Simulation summary

We ran DFT (r2SCAN) on TiAu5 intermetallic (#65) (at 10 GPa) and found that its lowest zone-center optical phonon frequency (negative if imaginary) is 63.11 cm⁻¹.

We ran hybrid DFT (HSE06) on sodium mercury sulfide (Na2HgS2) (#139) and found that its theoretical minimum direct energy gap is 2.852 eV.

When TlHSe (#2) is calculated with r²SCAN+D3(BJ)+SOC (remark: doubtful: it includes the strain energy of another functional's geometry), the E_f is -0.1 eV atom⁻¹.

When Ca2PtNi3 (R-3m) is calculated with DFT (r2SCAN), the N(E) within ~0.2 eV of E_F is 0.840 states/eV per atom, the ħω_p (directional average) is 3.640 eV, the ω_p (basal plane) is 3.473 eV, the intraband plasma frequency ω_p (E ∥ c) is 3.952 eV, the (ρλ)_avg over directions is 11.47 10⁻¹⁶ Ω m² and the ρλ figure of merit for basal-plane transport is 12.32 10⁻¹⁶ Ω m².

We ran revTPSS on HfMoZn4 intermetallic (#216) and found that its E_f is -0.2 eV atom⁻¹.

When Ge3CO8 (#5) is calculated with PBEsol+U, the theoretical electronic band gap is 3.9 eV.

We ran DFT (r2SCAN) on Fe5Si (Cmmm) and found that its magnetization M is 2.1 μB/atom.

We ran DFT (PBEsol) on rubidium chromium telluride (RbCrTe2) (#160) and found that its magnetization M is 0.8 μB/atom.

When Hf4RuCo (I422) is calculated with HSE03 (remark: without LO-TO splitting), the ω_max(Γ) is 247 cm⁻¹.

We ran hybrid DFT (HSE06) on PdP2 (C2/c) (on the lattice of PdAs2) and found that its theoretical minimum direct energy gap is 1.155 eV.

We ran r²SCANh+SOC on francium bismuth bromide (FrBiBr6) (#148) and found that its theoretical minimum direct energy gap is 1.036 eV.

When PtS2Cl2 (C2/m) (+2.4% uniaxial strain along [010], other dimensions held) is calculated with r²SCAN+D3(BJ), the theoretical electronic band gap is 0.6 eV.

When cadmium mercury manganese telluride (Cd3HgMn2Te6) (#156) is calculated with SevenNet-0+D3(BJ) (machine-learned potential) (remark: not the ground state), the V/N is 33 A^3/atom.

We ran DFT (r2SCAN) on barium strontium chloride (Ba2SrCl6) (#189) (+3% shear strain between [1-100] and [0001]) and found that its strain energy per atom is 1.606 meV per atom and its τ_shear is 0.614 GPa.

When CuSrTeF (#129) is calculated with DFT (r2SCAN) (remark: without LO-TO splitting), the ω_max(Γ) is 271 cm⁻¹.

We ran hybrid DFT (HSE06) on La3P2S (#71) and found that its compression modulus is 81 GPa.

We ran SevenNet-0 (machine-learned potential) on TiCu2Al intermetallic (#194) (remark: without LO-TO splitting) and found that its ω_max(Γ) is 321 cm⁻¹.

When MnNi2 (Fd-3m) is calculated with PET-OMat-S (machine-learned potential) (remark: not the ground state), the compression modulus is 139 GPa.

We ran DFT (r2SCAN) on KCaBr3 (Cmcm) (-0.75% biaxial strain in the (001) plane) and found that its strain energy per atom is 0.450 meV per atom and its average in-plane stress (tensile positive) is -0.301 GPa.

When beta-MoGe2 (#139) (+1.6% uniaxial strain along [001]) is calculated with r²SCAN+D3(BJ), the V/N is 15 A^3/atom. When unstrained MoGe2 (Pnma) is measured, the volume is 15.65 Å³/atom (diffraction).

When LaNiBi2 intermetallic (#129) (on the lattice of LaPdBi2) is calculated with DFT (PBEsol) (remark: without LO-TO splitting), the ω_max(Γ) is 147 cm⁻¹.

When scandium selenide (Sc2Se3) (#71) (+1% uniaxial strain along [010]) is calculated with LAK, the strain energy per atom is 0.859 meV per atom and the uniaxial stress (+ tensile, − compressive) is 1.210 GPa.

We ran DFT (r2SCAN) on Y6Co4NiPd (I4/mmm) and found that its lowest zone-center optical phonon frequency (negative if imaginary) is 70.39 cm⁻¹.

We ran r²SCAN+SOC on ZrTiAu2Al2 intermetallic (#12) and found that its V/N is 17 A^3/atom.